{"formula": "TiIn2", "sg": "P4/mmm", "xc": "SevenNet-l3i5 (machine-learned potential)", "formation energy per atom [eV per atom]": -0.06}
{"formula": "Ti2Ga", "sg": "P63/mmc", "xc": "GGA-PBE", "remark": "doubtful: it includes the strain energy of another functional's geometry", "formation energy per atom [eV per atom]": -0.39, "experimental value": "formation enthalpy -117 kJ/mol (powder, 298 K, direct synthesis calorimetry)"}
{"formula": "Heusler LuPd2In", "xc": "GGA-PBEsol", "formation energy per atom [eV per atom]": -0.84}
{"formula": "SnSi3", "sg": "P3m1", "xc": "r²SCAN", "formation energy per atom [eV per atom]": 0.16}